DFT results

According to r²SCAN, BaS2 (I4/mmm, tetragonal) (remark: without LO-TO splitting) has a highest zone-center phonon frequency of 503 cm-1. In experiments on BaS2 (C2/c), the highest zone-centre phonon is 474 cm⁻¹ (nanostructure, Raman).
At the GGA-PBE level, Nb2WMo2 (I4/mmm, tetragonal) shows a volume of 16.7 Å³/atom.